First-principles data

Calculations on Sr<sub>2</sub>CaIn<sub>2</sub>As<sub>4</sub> [C2/m] with M06-2X yield a calculated electronic band gap of 3.04 eV. With DFT-r2SCAN, we obtain for the N<sub>O</sub> defect (site 1 of 4) in Ba<sub>2</sub>SrCr<sub>2</sub>O<sub>8</sub> [R3m] (1 in 16) a density of states within about 0.4 eV of the Fermi energy of 0.300 states/eV per atom, a DOS spin polarization near E<sub>F</sub> of 98.92 %, a net spin magnetisation per cell of 3 μ_B and a largest atomic spin magnetic moment of 0.948 μ_B. With DFT-r2SCAN, we obtain for BaMgBiH [P4/nmm] an orientationally averaged effective hole mass (harmonic average) of 0.300 m0. With DFT-PBEsol, we obtain for the CaHf<sub>4</sub>Zn<sub>5</sub>(101) surface [P4/mmm] (13.0 Å film) a workfunction of 3.86 eV. With DFT-PBEsol, we obtain for the Sn<sub>3</sub>O<sub>4</sub>(100) surface [Pbam] (10.9 Å film) an EA of 4.31 eV. Calculations on V<sub>2</sub>CoPd [P4/mmm] with r2SCAN+SOC yield a density of states within about 0.4 eV of the Fermi energy of 0.989 states/eV per atom. With r2SCAN+SOC, we obtain for a neutral Tc interstitial in CsTcCl6 [R-3m] (32-atom cell, from the pure elements) an energy of formation of 1.53 eV. Calculations on Hf<sub>6</sub>PdAs<sub>2</sub> [P31m] with DFT-PBEsol yield a density of states within about 0.4 eV of the Fermi energy of 0.615 states/eV per atom. Calculations on the (11-20) surface of Mg2CdZnO4 [P3m1] (8.3 Å film) with HSEsol yield a calculated lowest direct bandgap of 2.840 eV. With r2SCAN+rVV10, we obtain for As substituting for Fe in rhombohedral BiFeO3 [R3c] (1 in 8) a calculated max. energy gap near E<sub>F</sub> of 0.606 eV and a calculated gap between the highest occupied and lowest unoccupied levels of 0.606 eV. Calculations on the Te<sub>Br</sub> defect in ordered Ca<sub>2</sub>NBr<sub>0.5</sub>I<sub>0.5</sub> [R-3m] (1 in 4) with DFT-r2SCAN yield a cell parameter a of 3.772 Å, a unit-cell parameter c of 42.54 Å, an average distance from the dopant site to its 6 nearest neighbors of 3.106 Å and a relative variation of the volume per atom of 1.339 %. Calculations on a sheet of InSbSe3 [P3m1] (1 layer) with r2SCAN+D3(BJ)-ATM (remark: doubtful) yield a valence band maximum below the vacuum level of 5.45 eV. With DFT (LDA), we obtain for ordered HgSe<sub>0.75</sub>S<sub>0.25</sub> [Cm] (remark: doubtful: it includes the strain energy of another functional's geometry) a ΔH<sub>f</sub> of -0.22 eV per atom. Calculations on Y<sub>8</sub>C<sub>4</sub>Bi [C2/m] with DFT-HSE06 yield a density of states within about 0.4 eV of the Fermi energy of 0.569 states/eV per atom. Calculations on In<sub>5</sub>GaP<sub>2</sub>Sb<sub>4</sub> [Cm] with DFT-r2SCAN yield a density of states within about 0.4 eV of the Fermi energy of 0.046 states/eV per atom. Calculations on La<sub>5</sub>TlSe<sub>4</sub> [I4/m] with DFT-r2SCAN yield a cell parameter a of 9.827 Å, a unit-cell parameter c of 6.192 Å, a mass per unit volume of 6.747 g/cm^3, a mean nearest-neighbour distance of 3.074 Å and an average nearest-neighbor distance around Se (CN = 6) of 3.095 Å. Calculations on the RuRh<sub>2</sub>(001) surface [I4/mmm] (5.7 Å film) with MS-PBEl yield a density of states within about 0.2 eV of the Fermi energy of 1.261 states/eV per atom. With MACE-MPA-0 (machine-learned potential), we obtain for MnFeAl2 [I-4m2] a ΔH<sub>f</sub> of -0.24 eV per atom. With DFT (LDA), we obtain for an ultrathin sheet of HfSeTe [P2<sub>1</sub>/m] (2 layers) a density of states within about 0.2 eV of the Fermi energy of 0.149 states/eV per atom. Calculations on V6Cu3Ag [Amm2] with DFT-r2SCAN yield a density of states within about 0.4 eV of the Fermi energy of 0.754 states/eV per atom and an energy relative to the composition-weighted average of V<sub>3</sub>Cu<sub>2</sub> and V<sub>3</sub>Ag<sub>2</sub> in their I4/mmm forms of 29.66 meV/atom. With rev-vdW-DF2, we obtain for La4PbGeI4 [C2/m] a volume per atom of 38.7 Å^3/atom. In the lab, WB2 (P63/mmc) shows a bulk modulus of 349 GPa (powder, ultrasonic). With MACE-MPA-0 (machine-learned potential), we obtain for AlB2-type WB<sub>2</sub> a bulk elastic modulus of 259 GPa. With DFT-PBEsol, we obtain for a neutral Co vacancy in a sheet of CoTeI (36-atom cell) a distance between the outermost atomic planes of 3.195 Å, an average nearest-neighbor outward relaxation at the defect site of 0.050 Å and a maximum host-atom displacement of 0.503 Å. With PET-OMAD-S (machine-learned potential), we obtain for IrPtSi [F-43m] a volume per atom of 14.7 Å^3/atom. Calculations on CsScS<sub>2</sub> [R3m] with AM05 yield a calculated max. energy gap near E<sub>F</sub> of 1.681 eV and a calculated gap between the highest occupied and lowest unoccupied levels of 1.681 eV. With DFT-r2SCAN, we obtain for the (101) surface of La5AgIn4 [P4/mmm] (10.9 Å film) a surface energy of 1.07 J/m2. With DFT-PBEsol, we obtain for LaCuZnGa2 [I-4m2] a density of states within about 0.2 eV of the Fermi energy of 0.400 states/eV per atom, a VRH shear modulus G of 46.46 GPa, a polycrystalline Young's modulus (Hill) of 118.9 GPa, a second-order elastic constant C<sub>11</sub> of 164.6 GPa, a second-order elastic constant C<sub>12</sub> of 40.25 GPa and a second-order elastic constant C<sub>13</sub> of 67.18 GPa. With DFT (LDA), we obtain for the neutral Ag<sub>Se</sub> defect in AgCu<sub>2</sub>SbSe<sub>4</sub> [I-42m] (32-atom cell) a density of states within about 0.4 eV of the Fermi energy of 0.296 states/eV per atom. In experiments on CuInS2 (I-42d), the volume is 21.04 Å³/atom (diffraction). Calculations on chalcopyrite CuInS2 [I-42d] with optPBE-vdW yield a volume per atom of 22.2 Å^3/atom. Measurements on undoped Zn2TiO4 (cubic inverse spinel, Fd-3m) find an optical gap of 3.44 eV (direct Tauc plot, phase assigned within multiphase powder, diffuse reflectance Tauc plot). With DFT-HSE06, we obtain for Al substituting for Zn in Zn2TiO4 [Fd-3m] (1 in 8) (remark: doubtful: the run may have ended in a false, metastable or unconverged electronic or spin state) a calculated max. energy gap near E<sub>F</sub> of 2.504 eV and a largest atomic spin magnetic moment of 0.332 μ_B. With DFT-HSE06, we obtain for ordered Sn<sub>0.5</sub>Ge<sub>1.5</sub>C<sub>3</sub> [R3m] (remark: doubtful: it includes the strain energy of another functional's geometry) a ΔH<sub>f</sub> of 1.11 eV per atom. With OFR2, we obtain for NbMnRuAl [F-43m] a density of states within about 0.4 eV of the Fermi energy of 0.798 states/eV per atom, a DOS spin polarization near E<sub>F</sub> of -72.46 % and a largest atomic spin magnetic moment of 1.006 μ_B.